DFT results

With HSE06@PBE, we obtain for an ultrathin sheet of TaNbMo2O11 (R3m) (thickness 1 layer) a calculated direct gap Eg,dir of 4.282 eV.
With PBE, we obtain for a (0001)-oriented GaAlO3 surface (R-3) (8.9 Å slab) a calculated direct gap Eg,dir of 3.490 eV. When GaAlO3 (alloy, R-3c) is measured, the band gap is 6.45 eV (film, XPS energy-loss onset).